First-principles data

MgO in R-3m, (01-18) surface / r2SCAN meta-GGA / surface energy: 1.93 J/m² [expt.: MgO (Fm-3m): mean surface energy 1 J/m² (298 K)]
trigonal As6Co3NaNiSiZr6 in P3m1 / r2SCAN meta-GGA / density: 6.33 g/cm³ / energy above competing phases: 71 meV/atom / cohesive energy: 5.14 eV/atom / states at Fermi level: 0.11 per eV per atom
monoclinic Al13Ca3Gd9N4O44Si7 in C2 / PBEsol ΔSCF, scaled to measurement / energy of Ce³⁺'s lowest 4f-5d absorption: 2.16 eV / energy of Ce³⁺'s 5d-4f emission: 1.82 eV
trigonal CaI2 in P-3m1 / HSE06 hybrid DFT / calculated least direct gap: 5.20 eV / calculated band gap with spin-orbit coupling: 4.24 eV [expt.: band gap 6.0 eV]
Ba2TeSe in R-3m, (10-14) surface / r2SCAN+rVV10 / surface energy: 0.40 J/m²
tetragonal BeMgSe2 in I-42d / r2SCAN+rVV10 / energy of formation: -1.16 eV per atom
tetragonal Ag2Lu3Zn2 (110) surface in I4/mmm / r2SCAN meta-GGA / work function: 3.92 eV
orthorhombic CoGe2Pr in Cmcm / r2SCAN meta-GGA / density: 7.61 g/cm³ / energy above competing phases: -18 meV/atom / states at Fermi level: 0.37 per eV per atom
Mn5GaN2 in Cmmm, (010) surface, slab: large / RPBE / adsorption energy of H by RPBE: -0.13 eV / adsorption energy of N by RPBE: -0.42 eV / adsorption energy of H less that of N by RPBE: 0.29 eV
cubic antiperovskite AuCa3N (211) surface / DFT (PBEsol) / work function: 2.50 eV
tetragonal Ba2In4O3Sc6Y2 in I4mm / r2SCAN meta-GGA / density: 5.22 g/cm³ / energy above competing phases: 47 meV/atom / cohesive energy: 4.66 eV/atom / states at Fermi level: 0.35 per eV per atom
hexagonal Rb3S32Ta3W13 in P-6 / r2SCAN meta-GGA / energy of formation: -1.07 eV per atom
trigonal CSSeTa2 in P321 / optB88-vdW / net moment: 0.00 μB per atom
3R-NbS2 in R3m / HSE06 hybrid DFT / calculated least direct gap: 0.70 eV
trigonal Te5TlZr4 in P3m1 / r2SCAN+rVV10 / energy of formation: -0.95 eV per atom
rhombohedral NaO3Ta in R-3c / r2SCAN+U / density: 7.08 g/cm³ / energy above competing phases: -52 meV/atom [expt.: NaO3Ta (Pnma): density 7.127 g/cm³ (single crystal)]
rhombohedral Ba7F8S3 (0001) surface in R-3m, against: CdTe / r2SCAN+rVV10 / semilocal ionisation energy: 4.59 eV / semilocal electron affinity: 0.92 eV
Cu3Sc2AlO6 in P6322 / r2SCAN meta-GGA / density: 4.76 g/cm³ / energy above competing phases: 39 meV/atom / cohesive energy: 5.82 eV/atom
AlHf7Ge15O44(AsO4) in P1 / r2SCAN meta-GGA / density: 5.39 g/cm³ / energy above competing phases: 77 meV/atom / cohesive energy: 5.75 eV/atom
orthorhombic F4HgRb2 in Cmce, hydrogen interstitial / the study of a defect in HSE06 (with r2SCAN+rVV10's lattice and size correction) / formation energy of interstitial H⁺ at the valence-band top, from H2 gas, by HSE06: -2.05 eV
hexagonal NZr in P63/mmc / DFT-LDA / energy of formation: -2.15 eV per atom [expt.: NZr (rock-salt, Fm-3m): formation enthalpy -88 kcal/mol (298 K)]
Cu3PSe4 in I-42m / r2SCAN meta-GGA / density: 5.46 g/cm³ / energy above competing phases: -14 meV/atom / cohesive energy: 3.35 eV/atom
tetragonal Ni7P2Zn in I4/mmm / r2SCAN meta-GGA / bulk modulus: 199 GPa
tetragonal B2Ir5MnZr2 in P4/mbm / r2SCAN meta-GGA / bulk modulus: 255 GPa
LiBaAl3N4 in P-1 / an estimate of Ce³⁺'s light (PBEsol ΔSCF and a learned potential's force constants, scaled to measurement) / estimated energy of Ce³⁺'s 5d-4f emission: 2.36 eV
orthorhombic Ca2MgSe2Te in Immm / r2SCAN+rVV10 / shear modulus: 33 GPa / Young's modulus: 82 GPa
tetragonal RuTa3 in P4/nmm, hydrogen interstitial / r2SCAN meta-GGA / binding energy of one added H atom: 0.03 eV / volume that one added H atom takes up: 3.7 Å³ / change of the cell's net moment with one H atom added: 0.00 μB
monoclinic As2Ir2OsS4 in P21/c, spin-unpolarized / r2SCAN meta-GGA / energy of formation: -0.59 eV per atom
triclinic F12Ga5H6O6Tl in P-1 / HSE06 hybrid DFT / calculated band gap: 4.05 eV
tetragonal GeLi4 in I4/m / r2SCAN+rVV10 / net moment: 0.00 μB per atom
η-Ni3Ti (10-11) surface, spin-unpolarized / r2SCAN+rVV10 / surface energy: 3.00 J/m²
tetragonal BCr in I41/amd / r2SCAN meta-GGA / density: 6.33 g/cm³ / energy above competing phases: -60 meV/atom / cohesive energy: 5.26 eV/atom / states at Fermi level: 0.47 per eV per atom [expt.: density 6200 kg/m³ (tetragonal)]